First-principles data

We ran HSE on a (11-20) slab of KS2Y in R-3m (10.1-Å-thick slab) and found that its theoretical band gap Eg is 3.04 eV. Experiment gives KS2Y (R-3m) a band gap of 4.01 eV (doped, band edge in photoluminescence excitation).